Computed values

Task: estimate the r²SCAN result for the (100) surface of C₂Mg (No. 136) (15.7 Å thick layer).
Answer: valence band maximum below the vacuum level 6.45 eV

Q: What does HISS give for the (11-20) surface of CaINSr (No. 166) (3.9 Å thick layer)?
A: The valence band maximum below the vacuum level is 3.85 eV.

Task: estimate the r²SCAN result for a sheet of GeAs2.
Answer: valence band maximum below the vacuum level 5.46 eV

Q: What does r2SCAN+D3(BJ) give for the (100) surface of AgCd₂GaO₄ (No. 121) (10.2 Å thick layer)?
A: The valence band maximum below the vacuum level is 6.74 eV.

Task: estimate the GGA-PBEsol result for the (010) surface of Ga₂InP₂Sb (No. 44) (8.2 Å thick layer).
Answer: valence band maximum below the vacuum level 4.36 eV

Q: What does MS1 give for an isolated sheet of HfS₆SnTi (No. 146) (1 layer thick) (remark: doubtful)?
A: The valence band maximum below the vacuum level is 6.80 eV.

Q: What does HSE give for the (101) surface of O₄SiZn₂ (No. 121) (4.0 Å thick layer)?
A: The valence band maximum below the vacuum level is 7.96 eV.

Q: What does GGA-PBEsol give for the (100) surface of Br₅Fr₂NbSe (No. 107) (7.6 Å thick layer)?
A: The valence band maximum below the vacuum level is 6.02 eV.

Task: estimate the mBEEF result for an isolated sheet of CuC₄NH₃I (No. 2) (1 layer thick).
Answer: valence band maximum below the vacuum level 4.52 eV

Measurements on ZrS1.5Se0.5 (alloy, P-3m1) find an ionisation energy of 6.74 eV ((001) face, photoemission threshold).
Q: What does HSEsol give for an isolated sheet of ordered ZrS₁.₅Se₀.₅ (No. 31) (2 layers thick) (remark: doubtful)?
A: The valence band maximum below the vacuum level is 6.71 eV.

Q: What does HSEsol give for the (100) surface of ordered Cd₀.₈Hg₀.₂Se (No. 119) (6.5 Å thick layer)?
A: The valence band maximum below the vacuum level is 6.09 eV.

Task: estimate the LDA result for the (10-10) surface of Rb2NaRhCl6 (P-3m1) (18.0 Å film).
Answer: valence band maximum below the vacuum level 5.37 eV